Simulation summary

[optPBE-vdW] antiperovskite SnSr₃O in Pm3̄m, uniaxial [001] strain of +1.6%, laterally clamped (remark: without LO-TO splitting): highest zone-center phonon = 248 cm⁻¹
[PET-OMat-S (machine-learned potential)] MoVB₄ (molybdenum vanadium boride) in Immm (remark: without LO-TO splitting): highest zone-center phonon = 864 cm⁻¹
[DFT-LDA] HgCd₂S₂Te in Imm2, +3% (010) biaxial strain, out-of-plane dimension fixed (remark: without LO-TO splitting): highest zone-center phonon = 262 cm⁻¹
[CHGNet 0.3.0 (machine-learned potential)] wolframite indium niobate, pressurized to 2 GPa (remark: without LO-TO splitting): highest zone-center phonon = 699 cm⁻¹; vs measured: InNbO4 (P2/c) at ambient pressure: highest zone-centre phonon = 817 cm⁻¹ (powder, Raman spectroscopy)
[PET-OMAD-S (machine-learned potential)] Sr-Pt-Ga compound SrPt₃Ga₂ in P6/mmm (remark: without LO-TO splitting): highest zone-center phonon = 238 cm⁻¹
[r2SCAN meta-GGA] InHg₂AgSe₃S in Cm (remark: without LO-TO splitting): highest zone-center phonon = 287 cm⁻¹
[PET-OMat-S (machine-learned potential)] Hf-Mn compound Hf₂Mn in I4/mmm (remark: without LO-TO splitting): highest zone-center phonon = 188 cm⁻¹
[HSE06 hybrid DFT] copper aluminum ditelluride in R3m, +4.5% strain applied along the [11̄00] axis (remark: without LO-TO splitting): highest zone-center phonon = 378 cm⁻¹
[HSE12] Cr-Ga compound Cr₃Ga in Fm3̄m (remark: without LO-TO splitting): highest zone-center phonon = 229 cm⁻¹
[HSE06 hybrid DFT] TaWMo2 in C2/m (remark: without LO-TO splitting): highest zone-center phonon = 257 cm⁻¹
[r2SCAN meta-GGA] AgCuSrSiSSe₃ in P1 (remark: without LO-TO splitting): highest zone-center phonon = 491 cm⁻¹
[DFT (PBEsol)] La-In-Sn compound La₂InSn in P4/mmm, lattice parameters set to La₂InGa values (remark: without LO-TO splitting): highest zone-center phonon = 133 cm⁻¹
[DFT (PBEsol)] WV₅N₃ (tungsten vanadium nitride) in P3m1 (remark: without LO-TO splitting): highest zone-center phonon = 651 cm⁻¹
[HSE06 hybrid DFT] LaCuAs (lanthanum copper arsenide) in P6₃/mmc (remark: without LO-TO splitting): highest zone-center phonon = 233 cm⁻¹
[HSE12] K₃ScCl₆ (potassium scandium chloride) in R3̄, +1.6% strain applied along the [0001] axis (remark: without LO-TO splitting): highest zone-center phonon = 285 cm⁻¹
[r2SCAN meta-GGA] CdBeGe₂As₄ in I4̄, +1% strain applied along the [001] axis (remark: without LO-TO splitting): highest zone-center phonon = 469 cm⁻¹
[DFT (PBEsol)] IrPSe in Pmn21 (remark: without LO-TO splitting): highest zone-center phonon = 463 cm⁻¹
[DFT (PBEsol)] zinc-blende InP in F-43m, +1.8% shear strain between [001] and [110] (remark: without LO-TO splitting): highest zone-center phonon = 297 cm⁻¹; vs measured: unstrained InP (zinc blende (B3), F-43m): highest zone-centre phonon = 306.9 cm⁻¹ (confocal micro-Raman)
[DFT (PBEsol)] zinc-blende boron phosphide in F4̄3m, under +4.5% shear between [001] and [110] (remark: without LO-TO splitting): highest zone-center phonon = 833 cm⁻¹; vs measured: unstrained BP (zinc blende, F-43m): highest zone-centre phonon = 794 cm⁻¹ (300 K, Raman scattering)
[HSE06 hybrid DFT] InGa3P3As in R3m, -1% biaxial strain in the (0001) plane (remark: without LO-TO splitting): highest zone-center phonon = 377 cm⁻¹
[MACE-MPA-0 (machine-learned potential)] TaHf₃CN₃ in Pmmm (remark: without LO-TO splitting): highest zone-center phonon = 569 cm⁻¹
[DFT (PBEsol)] Pt3RhCu2Al6 in I4mm (remark: without LO-TO splitting): highest zone-center phonon = 342 cm⁻¹
[rVV10] InZn3GaSe6 in R3m (remark: without LO-TO splitting): highest zone-center phonon = 245 cm⁻¹
[HSE06 hybrid DFT] purple plague (AuAl₂), (111) plane strained biaxially by -1.5% (remark: without LO-TO splitting): highest zone-center phonon = 267 cm⁻¹
[DFT (PBEsol)] wurtzite cadmium oxide, +1% strain applied along the [11̄00] axis (remark: without LO-TO splitting): highest zone-center phonon = 429 cm⁻¹; vs measured: unstrained CdO (rocksalt, Fm-3m): highest zone-centre phonon = 262 cm⁻¹ (infrared measurements)
[DFT (PBEsol)] ordered AlP₀.₅As₀.₂₅Sb₀.₂₅ in Pmm2, pressurized to 1 GPa (remark: without LO-TO splitting): highest zone-center phonon = 407 cm⁻¹
[MACE-MPA-0 (machine-learned potential)] BaAg₂VS₄ (barium silver vanadium sulfide) in I222 (remark: without LO-TO splitting): highest zone-center phonon = 349 cm⁻¹
[DFT-LDA] KBrCl2 in R-3m (remark: without LO-TO splitting): highest zone-center phonon = 280 cm⁻¹
[DFT (PBEsol)] Zr₃SiS in Cmcm (remark: without LO-TO splitting): highest zone-center phonon = 484 cm⁻¹
[r2SCAN meta-GGA] LiNbO3-type zinc metastannate in R3c, (112̄0) plane strained biaxially by +1% (remark: without LO-TO splitting): highest zone-center phonon = 690 cm⁻¹
[SevenNet-l3i5 (machine-learned potential)] V-Ru compound VRu₃ in P6₃/mmc (remark: without LO-TO splitting): highest zone-center phonon = 234 cm⁻¹
[MACE-MPA-0 (machine-learned potential)] NiCuTe (nickel copper telluride) in P4/nmm (remark: without LO-TO splitting): highest zone-center phonon = 154 cm⁻¹